DFT results

r²SCAN gives CuO (P42/mmc) (remark: without LO-TO splitting) a maximum zone-center phonon frequency (no LO-TO splitting) of 616 cm-1. Experimentally, CuO (monoclinic tenorite, C2/c) has a highest zone-centre phonon of 633.5 cm⁻¹ (powder, in situ Raman).
r2SCAN+rVV10 gives cubic perovskite PbCsCl3 (remark: without LO-TO splitting) a maximum zone-center phonon frequency (no LO-TO splitting) of 142 cm-1.